With r²SCAN, we obtain for the (21-30) surface of LaIr (space group P63/mmc) a work function of 2.52 eV.

With r2SCAN+rVV10, we obtain for vacancy-ordered double perovskite Cs2TiCl6 a density of 3.34 g/cm³, an energy above competing phases of -73 meV/atom and a cohesive energy of 3.83 eV/atom. When it is measured, the density is 3.28 g/cm³ (298 K).

With r2SCANh, we obtain for orthorhombic Ca1 Nb2 O4 (space group No. 57) a volume of 12.5 Å³ per atom. As measured, it has a volume of 12.55 Å³/atom (diffraction).

With r²SCAN, we obtain for Sr2HoSbO6 (space group Fm-3m) (remark: 4f moments left out) a net magnetic moment of 0.00 μB per atom.

Calculations on AlGe (space group P21/c) with r²SCAN yield a density of 3.94 g/cm³, an energy above competing phases of 33 meV/atom and a cohesive energy of 3.70 eV/atom.

With DD-r2SCANH with spin-orbit coupling, we obtain for perovskite SrBiO3 an excess of the least direct gap over the band gap by DD-r2SCANH of 0.80 eV.

Calculations on KZnP (space group P63/mmc) with an optimally tuned hybrid with spin-orbit coupling yield a calculated band gap of 1.97 eV.

Calculations on the (210) surface of MgZnSnO4 (space group P4122) with r²SCAN yield a surface energy of 1.66 J/m².

Calculations on tetragonal Ga2 Ge1 Se1 (space group No. 122) with derived from HSE06, and from the study of doping limits (r2SCAN, against HSE06's band edges) yield a span between the two doping limits of 0.82 eV.

Calculations on SnGe7Te8 (space group R3m) with HSE06 with spin-orbit coupling yield a calculated band gap of 0.51 eV.

With r²SCAN, we obtain for monoclinic Al1 Ba1 Mg11 (space group No. 12) a density of 2.24 g/cm³, an energy above competing phases of 11 meV/atom, a cohesive energy of 1.94 eV/atom and a states at Fermi level of 0.40 per eV per atom.

With r2SCAN+rVV10, we obtain for monoclinic C6H6O8N4F4 (space group No. 14) a shear modulus of 7 GPa and a Young's modulus of 19 GPa.

With r²SCAN, we obtain for tetragonal Al2 P1 Sb1 (space group No. 122) a formation energy of -0.48 eV per atom.

With r²SCAN, we obtain for the tetragonal C4 Hf3 Ta1 (110) surface (space group No. 123) an adsorption energy of whole H2O in r2SCAN of -0.76 eV.

With r²SCAN, we obtain for rhombohedral Hf1 N2 Y1 (space group No. 166) a phonon-limited resistivity at 300 K along the best direction in r2SCAN of 11.40 μΩ cm, a ratio of the highest to the lowest resistivity by direction in r2SCAN of 1.13, a phonon-limited resistivity at 77 K by Ziman's formula in r2SCAN of 0.94 μΩ cm, a rise of the phonon-limited resistivity with temperature at 300 K in r2SCAN of 0.461 % per K, a Drude lifetime of the electrons at 300 K in r2SCAN of 9.6 fs and a plasma energy in r2SCAN of 6.41 eV.

Calculations on monoclinic Fe4 Mn8 Y1 (space group No. 8) with r²SCAN yield a net magnetic moment of 0.11 μB per atom.

Calculations on triclinic Cu1 Ge24 P6 Pt1 Si32 (space group No. 1) with r²SCAN yield a volume of 20.7 Å³ per atom.

Calculations on the hexagonal N2 Si1 Ti4 (10-12) surface (space group No. 194) with r²SCAN yield a surface energy of 1.99 J/m².

With r²SCAN, we obtain for the (100) surface of LuN (space group Fm-3m) an adsorption energy of whole H2 in r2SCAN of -0.08 eV.

With r2SCAN+rVV10, we obtain for the monoclinic In1 S4 Sb1 (101) surface (space group No. 10) (remark: may be polar) a surface energy of 0.40 J/m².

Calculations on rhombohedral Sn1 Tb2 Te1 (space group No. 166) with HSE06 yield a formation energy of -1.25 eV per atom.

Calculations on tetragonal Cl1 Cu2 Se1 (space group No. 122) with HSE06+D3 yield a calculated band gap of 0.00 eV.

Calculations on monoclinic In4 P6 S18 (space group No. 14) with r2SCAN+rVV10 yield a formation energy of -0.49 eV per atom.

With r²SCAN, we obtain for ZrP4O12 (space group Pbcn) a density of 3.08 g/cm³, an energy above competing phases of 25 meV/atom and a cohesive energy of 5.69 eV/atom.